First-principles data

NiO (nickel oxide) in Fm-3m by r2SCAN => largest atomic magnetic moment 1.57 μ_B, J_s 0.00 T, ferromagnetic stabilization energy relative to the lowest competing magnetic order -168 meV per magnetic atom; vs experimental value: ordered moment = 1.77 μB (rocksalt (cubic), antiferromagnetic, for Ni)
ilmenite-type manganese metastannate by r2SCANh => largest atomic magnetic moment 4.20 μ_B, J_s 0.00 T, ferromagnetic stabilization energy relative to the lowest competing magnetic order -15 meV per magnetic atom
Ce4GeTe3 in I4/mmm by r2SCAN+rVV10 => largest atomic magnetic moment 1.10 μ_B, J_s 0.01 T, absolute spin polarisation at the Fermi level 4 %, ferromagnetic stabilization energy relative to the lowest competing magnetic order -8 meV per magnetic atom
VLa7Rb24Sb16O48 in P-3m1 by r2SCAN (remark: the magnetic order is undecided) => largest atomic magnetic moment 1.62 μ_B, J_s 0.01 T
GaPb11Cs12Br24Cl12 in P1 by r2SCAN (remark: the magnetic order is undecided) => largest atomic magnetic moment 0.27 μ_B, J_s 0.01 T, ferromagnetic stabilization energy relative to the lowest competing magnetic order 0.0 meV per magnetic atom
antiperovskite SnCo3C by r2SCAN => largest atomic magnetic moment 0.97 μ_B, J_s 0.60 T, absolute spin polarisation at the Fermi level 43 %, ferromagnetic stabilization energy relative to the lowest competing magnetic order 46 meV per magnetic atom
Zn11GeMo12O48 in C2 by r2SCANh => largest atomic magnetic moment 0.41 μ_B, J_s 0.00 T, ferromagnetic stabilization energy relative to the lowest competing magnetic order -3 meV per magnetic atom
Zn16TcSi15O48 in P1 by PBE0 (remark: the magnetic order is undecided) => largest atomic magnetic moment 1.42 μ_B, J_s 0.03 T
CaGdPt4 in F-43m by r2SCAN (remark: the magnetic order is undecided) => largest atomic magnetic moment 7.09 μ_B, J_s 0.75 T, absolute spin polarisation at the Fermi level 17 %, ferromagnetic stabilization energy relative to the lowest competing magnetic order 0.0 meV per magnetic atom
sarcopside-type Ni3(PO4)2 in P21/c by r2SCAN+U+rVV10 (remark: the magnetic order is undecided) => largest atomic magnetic moment 1.72 μ_B, J_s 0.17 T, ferromagnetic stabilization energy relative to the lowest competing magnetic order -5 meV per magnetic atom
Ti2CrO5 in P-1 by r2SCAN+U+rVV10 => largest atomic magnetic moment 2.43 μ_B, J_s 0.00 T
NaCa7O16 in P1 by r2SCAN0 (remark: the magnetic order is undecided) => largest atomic magnetic moment 0.31 μ_B, J_s 0.04 T, ferromagnetic stabilization energy relative to the lowest competing magnetic order 0.0 meV per magnetic atom
ZnNi16Mn15 in Fm-3m by r2SCAN => largest atomic magnetic moment 3.76 μ_B, J_s 2.13 T, absolute spin polarisation at the Fermi level 34 %, ferromagnetic stabilization energy relative to the lowest competing magnetic order 24 meV per magnetic atom
WSn3Zn4P16O48 in P1 by r2SCAN (remark: the magnetic order is undecided) => largest atomic magnetic moment 0.95 μ_B, J_s 0.02 T, ferromagnetic stabilization energy relative to the lowest competing magnetic order 0.0 meV per magnetic atom
orthorhombic perovskite terbium orthoferrite by HSE06 (remark: 4f moments left out) => largest atomic magnetic moment 3.98 μ_B, J_s 0.00 T, ferromagnetic stabilization energy relative to the lowest competing magnetic order -192 meV per magnetic atom; vs experimental value: ordered moment = 8.6 μB (for Tb, 1.5 K), saturation magnetisation = 0.0137 T (orthoferrite, weak net moment)
Fe2MnGe3 in Cmmm by r2SCAN => largest atomic magnetic moment 2.52 μ_B, J_s 0.00 T, absolute spin polarisation at the Fermi level 0.00 %, ferromagnetic stabilization energy relative to the lowest competing magnetic order -8 meV per magnetic atom
CrSrHO2 in P4/mmm by r2SCAN => largest atomic magnetic moment 2.11 μ_B, J_s 0.00 T, ferromagnetic stabilization energy relative to the lowest competing magnetic order -186 meV per magnetic atom
VAlO3 in R-3 by HSE06 => largest atomic magnetic moment 1.50 μ_B, J_s 0.00 T, ferromagnetic stabilization energy relative to the lowest competing magnetic order -34 meV per magnetic atom
NiCa16Si7O32 in Cm by r2SCAN (remark: the magnetic order is undecided) => largest atomic magnetic moment 1.99 μ_B, J_s 0.06 T, ferromagnetic stabilization energy relative to the lowest competing magnetic order 0.0 meV per magnetic atom
CrNi24Sr23O72 in P1 by r2SCAN+U (remark: the magnetic order is undecided) => largest atomic magnetic moment 2.41 μ_B, J_s 0.03 T
ZrGd2O5 in C2/c by HSE06 => largest atomic magnetic moment 6.84 μ_B, J_s 0.00 T, ferromagnetic stabilization energy relative to the lowest competing magnetic order -1 meV per magnetic atom
Ti5Sb3 in P63/mcm by r2SCAN => largest atomic magnetic moment 0.49 μ_B, J_s 0.13 T, absolute spin polarisation at the Fermi level 28 %, ferromagnetic stabilization energy relative to the lowest competing magnetic order 5 meV per magnetic atom
Fe13Mn17O40 in P-1 by r2SCAN+U => largest atomic magnetic moment 3.97 μ_B, J_s 0.19 T, ferromagnetic stabilization energy relative to the lowest competing magnetic order -125 meV per magnetic atom
Fe8Mn3Si5 in Pm-3m by r2SCAN => largest atomic magnetic moment 2.88 μ_B, J_s 0.00 T, absolute spin polarisation at the Fermi level 0.00 %, ferromagnetic stabilization energy relative to the lowest competing magnetic order -29 meV per magnetic atom
Cu8PtB7C32N32 in P-42m by r2SCAN (remark: the magnetic order is undecided) => largest atomic magnetic moment 0.15 μ_B, J_s 0.01 T, absolute spin polarisation at the Fermi level 60 %, ferromagnetic stabilization energy relative to the lowest competing magnetic order 1 meV per magnetic atom
CoCaOTe in P63mc by r2SCAN+U => largest atomic magnetic moment 2.24 μ_B, J_s 0.00 T, ferromagnetic stabilization energy relative to the lowest competing magnetic order -52 meV per magnetic atom